First-principles data

| compound | symmetry | functional | remark | result | experimental value |
|---|---|---|---|---|---|
| TlAlF4 | C2/c | r2SCAN | - | crystal density 6.25 g/cc; energy relative to competing phases -26 meV per atom; cohesive energy Ec 4.79 eV/atom | TlAlF4 (phase not stated): density = 6.1 g/cm³ |
| Mn5O9 | P2/m | r2SCAN+U | - | crystal density 4.89 g/cc; energy relative to competing phases 55 meV per atom | - |
| MnCoBa2O6 | Pmma | r2SCAN+U | - | enthalpy of formation -2.25 eV/atom | - |
| ZrEuS3 | Pnma | r2SCAN | - | atomic volume 22.9 Å3/atom | volume = 22.28 Å³/atom (296 K, diffraction) |
| Fe2Ga2S5 | R-3m | r2SCAN+rVV10 | - | largest local moment 3.35 Bohr magnetons; magnetization 0.00 T | - |
| Pt4Mg5Pr | Amm2 | r2SCAN | 4f moments left out | net magnetic moment μ 0.00 μB per atom | - |
| PaTi2 | R-3m | optB86b-vdW | - | net magnetic moment μ 0.00 μB per atom | - |
| CaTl3 | Pm-3m | r2SCAN | - | atomic volume 28.1 Å3/atom | volume = 27.54 Å³/atom (diffraction) |
| Fe2TiO4 | C2/m | r2SCAN+U | - | atomic volume 11.8 Å3/atom | Fe2TiO4 (Fd-3m): volume = 11.14 Å³/atom (diffraction) |
| KSi3AsS5 | P1 | r2SCAN | - | net magnetic moment μ 0.00 μB per atom | - |
| Mn4Na5O10 | P1 | r2SCAN+U | - | atomic volume 10.5 Å3/atom | - |
| CrMgAs2 | P-3m1 | r2SCAN | - | net magnetic moment μ 0.63 μB per atom | - |
| CsAuF4 | Immm | r2SCAN+rVV10 | - | net magnetic moment μ 0.00 μB per atom | - |
| IrCo2GdB2 | Cmmm | r2SCAN | - | largest local moment 7.04 Bohr magnetons; magnetization 0.00 T; absolute spin polarisation at the Fermi level 0.0 %; E(lowest non-FM order) − E(FM) -23 meV per magnetic atom | - |
| VLi2Br4 | Cmmm | r2SCAN+U+rVV10 | - | net magnetic moment μ 0.00 μB per atom | - |
| VHfCN | P4/nmm | r2SCAN | - | atomic volume 10.6 Å3/atom | - |